When orthorhombic germanium(II) selenide is calculated with rev-vdW-DF2, the isotropic shear modulus μ (Hill approximation) is 17.08 GPa, the VRH Young's modulus is 42.82 GPa and the Poisson's ratio (Hill) is 0.254.
We ran LDA on 2H-aluminium nitride and found that its isotropic shear modulus μ (Hill approximation) is 123.8 GPa, its VRH Young's modulus is 310.6 GPa, its elastic constant C11 is 396.4 GPa, its elastic constant C12 is 144.5 GPa and its elastic constant C13 is 112.8 GPa. In the lab, it shows a shear modulus of 130 GPa (polycrystal, ultrasonic), a Young's modulus of 350 GPa (hexagonal, ceramic, approximate), a C11 of 410.5 GPa (single crystal, ultrasonic pulse-echo), a C12 of 140 GPa and a C13 of 99 GPa (wurtzite, 298 K).